- CuAl2-type iron distannide: r2SCAN volume 19 Å³ per atom; vs measured: volume 18.97 Å³/atom (diffraction)
- monoclinic bismuth ferrite (010) surface (space group Cc): r2SCAN+U ionization energy 5.5 eV
- InGa3N4 (space group I-42m), temperature: 300: Boltzmann equation in the hybrid HSE06 mean lattice thermal conductivity in HSE06 at 300 K 87.0 W/(m K), lattice thermal conductivity in its worst direction at 300 K by the Boltzmann equation in HSE06 85.67 W/(m K), ratio of the best direction's lattice thermal conductivity to the worst's at 300 K by the Boltzmann equation in HSE06 1.03, mean width of the phonons, as a share of their frequency, at 300 K by the Boltzmann equation in HSE06 0.20 %, share of the lattice thermal conductivity that is tunnelling between modes at 300 K by the Boltzmann equation in HSE06 0.00 %; vs measured: In0.25Ga0.75N (alloy, P63mc): thermal conductivity 2.8 W/(m K) (film, 608 nm, 295 K, time-domain thermoreflectance)
- hexagonal ScTi2B4C (0001) surface (space group P6_3/mmc): r2SCAN surface energy 3.6 J/m²